DFT results

Formula; Space group; Theory; Remark; Result; measured
HoSb; Fm-3m; r²SCAN+rVV10; -; mean atomic volume 28.8 Å3/atom; volume 28.79 Å³/atom (diffraction)
tetragonal ZrNiPt₂; P4/mmm, #123; DFT-r2SCAN; -; "shear elastic modulus 102 GPa; modulus of elasticity 265 GPa; Poisson's ratio 0.30; mass per unit volume 14.7 g/cm3; K 223 GPa; A^U 0.19"; -
triclinic C₂₅H₂₅BrO₅; P1, #1; r²SCAN+rVV10; -; "Vzz(Br) 73.4 ×10²¹ V/m²; asymmetry parameter of the electric field gradient at Br 0.08; Br quadrupolar coupling constant CQ (absolute value) 548 MHz; highest nuclear quadrupole resonance frequency of bromine 274 MHz"; -
monoclinic Cs₃PmAc₂Te₆; C2/m, #12; DFT-HSE06; 4f levels left out; "calculated smallest valence-to-conduction band separation at the same k-point 2.65 eV; bandgap calculated with spin–orbit coupling (SOC) 2.02 eV; calculated direct gap Eg,dir with spin-orbit coupling included 2.47 eV"; -
orthorhombic LiSrBi; Pnma, #62; r²SCAN+rVV10 shifted to the HSE06 gap; -; "na(589 nm) 3.89; refractive index along the b axis at 589 nm 4.15; refractive index for 589 nm light polarised parallel to the c-axis 4.18"; -
TlCu6S4; I4/mmm; DFT-r2SCAN; -; density of states at the Fermi energy 0.40 per eV per atom; -
hexagonal Th₆PdSb₂; P-62m, #189; r²SCAN+rVV10; -; "unscreened plasma frequency 3.21 eV; √⟨v_F²⟩ 3.46 ×10⁵ m/s; ρλ 18.3 ×10⁻¹⁶ Ω m²; minimum plasma frequency 2.32 eV; ωp,max 4.48 eV; best-axis ρλ 10.3 ×10⁻¹⁶ Ω m²"; -
tetragonal Zr₄FeIr; I422, #97; DFT-r2SCAN; -; incompressibility 126 GPa; -
orthorhombic LiScPu₂O₈; Cmmm, #65; DFT-r2SCAN; -; E(VB) − E(VB−1) in the spin channel of the valence-band maximum 0.02 eV; -
monoclinic PbTiF₅; C2/c, #15; DFT-HSE06; -; "calculated smallest valence-to-conduction band separation at the same k-point 3.55 eV; bandgap calculated with spin–orbit coupling (SOC) 3.37 eV"; -
C2H14CuF8N2O4V2; P-1; r²SCAN+U+rVV10 shifted to the HSE06 gap; -; "n∞ 1.58; high-frequency dielectric constant 2.48; refractive index n (λ = 589 nm) 1.60; birefringence Δn at long wavelengths 0.166; 589 nm birefringence 0.178; Vd 32"; -
HfCo4Ru; F-43m; r²SCAN + SOC; -; spin-only saturation magnetization μ₀M_s 1.18 T; -
monoclinic BiCdI; P2₁/m, #11; r²SCAN+rVV10 shifted to the HSE06 gap; -; "n∞ 3.11; high-frequency dielectric constant 9.69; refractive index n (λ = 589 nm) 4.07; birefringence Δn at long wavelengths 0.238; 589 nm birefringence 1.162; direct optical absorption onset E_onset at 1 μm⁻¹ 1.53 eV"; -
rhombohedral BaCd₂(AsO₄)₂; R-3, #148; DFT-r2SCAN; -; formation energy per atom -1.79 eV per atom; -
orthorhombic ZrTi₅Co₆; Cmmm, #65; DFT-r2SCAN; -; "Vzz(Zr) -0.16 ×10²¹ V/m²; asymmetry parameter of the electric field gradient at Zr 0.97; Zr quadrupolar coupling constant CQ (absolute value) 0.670 MHz; highest nuclear quadrupole resonance frequency of zirconium 0.178 MHz"; -
tetragonal VPt₁₂In₃; P4/mmm, #123; DFT-r2SCAN; -; "μ_0M_s 0.039 T; Fermi-level spin polarization 9 %"; -
La2IrAl3; R-3m; DFT-r2SCAN; -; "CIELAB lightness L* 81; a* 0.00; CIELAB b* (+ yellow, − blue) 5; C*ab 5"; -
Sc2ZrCuO; P4/mmm; DFT-r2SCAN; -; "Sc 3d contribution to N(EF) in states per eV per Sc atom 0.56; Zr 4d contribution to N(EF) in states per eV per Zr atom 0.72; Cu 3d contribution to N(EF) in states per eV per Cu atom 0.17; O 2p contribution to N(EF) in states per eV per O atom 0.022"; -
monoclinic Y₂Mo₃Ge₄; P2₁/c, #14; DFT-r2SCAN; -; mean atomic volume 17.7 Å3/atom; -
orthorhombic Rh₃Te₂; Cmcm, #63; DFT-r2SCAN; -; "wavelength at the reflectance minimum 550 nm; reflectance at the local minimum of the reflection spectrum 51 %"; -
monoclinic ScPd₆Ga₂; C2/m, #12; DFT-r2SCAN; -; "Vzz(Sc) 1.74 ×10²¹ V/m²; asymmetry parameter of the electric field gradient at Sc 0.38; Sc quadrupolar coupling constant CQ (absolute value) 9.24 MHz; highest nuclear quadrupole resonance frequency of scandium 1.95 MHz; Vzz(Ga) -1.53 ×10²¹ V/m²; asymmetry parameter of the electric field gradient at Ga 0.05"; -
hexagonal Sc₃PtGa₃Ge₂; P-62m, #189; DFT-r2SCAN; -; "CIELAB lightness L* 77; a* -1; CIELAB b* (+ yellow, − blue) -2; C*ab 2"; -
AgHI; C2/m; r²SCAN+rVV10; -; "Vzz(Ag) -1.24 ×10²¹ V/m²; asymmetry parameter of the electric field gradient at Ag 0.09; Vzz(H) 3.24 ×10²¹ V/m²; asymmetry parameter of the electric field gradient at H 0.00; H quadrupolar coupling constant CQ (absolute value) 0.224 MHz; highest nuclear quadrupole resonance frequency of hydrogen 0.168 MHz"; -
cubic Y₆Mg₂₃As; Fm-3m, #225; DFT-r2SCAN; -; mean atomic volume 24.3 Å3/atom; -
rhombohedral Sr₂TeSe; R3m, #160; r²SCAN+rVV10; -; electron effective mass m* 0.55 mₑ; -
rhombohedral Na₂SrCaCl₆; R3, #146; r²SCAN+rVV10; -; mean atomic volume 26.9 Å3/atom; -
cubic InAl₃P₄; P-43m, #215; DFT-r2SCAN; -; "Vzz(In) 0.00 ×10²¹ V/m²; Vzz(Al) -0.66 ×10²¹ V/m²; asymmetry parameter of the electric field gradient at Al 0.00; Al quadrupolar coupling constant CQ (absolute value) 2.35 MHz; highest nuclear quadrupole resonance frequency of aluminum 0.705 MHz; Vzz(P) 1.16 ×10²¹ V/m²"; -
trigonal TiNb₃C₂As₂; P3m1, #156; DFT-r2SCAN; -; formation energy per atom -0.84 eV per atom; -
orthorhombic SrAu₂In₅; Immm, #71; DFT-r2SCAN; -; "imaginary part of the interband dielectric function at 0.5 eV 55; imaginary part of the interband dielectric function at 0.75 eV 61; imaginary part of the interband dielectric function at 1 eV 52; imaginary part of the interband dielectric function at 1.25 eV 44; imaginary part of the interband dielectric function at 1.5 eV 44; imaginary part of the interband dielectric function at 2 eV 27"; -
triclinic Li₂BaTcCl₈; P-1, #2; r²SCAN+rVV10; -; "effective hole mass along a direction 3° from the a axis 1.8 mₑ; mh* (3° from b) 9.5 mₑ; mh at 2° to the (001) plane normal 32 mₑ"; -
monoclinic Y₃Zn₄Sn₂; C2/m, #12; DFT-r2SCAN; -; interband ε2 averaged over 800–2500 nm 25; -
RhPd4Au; C2/m; DFT-r2SCAN; -; "rhodium 4d occupation number per atom 8.2; normalized first moment of the occupied Rh 4d projected density of states about EF -2.36 eV; palladium 4d occupation number per atom 9.3; normalized first moment of the occupied Pd 4d projected density of states about EF -2.57 eV; gold 5d occupation number per atom 9.7; normalized first moment of the occupied Au 5d projected density of states about EF -4.30 eV"; -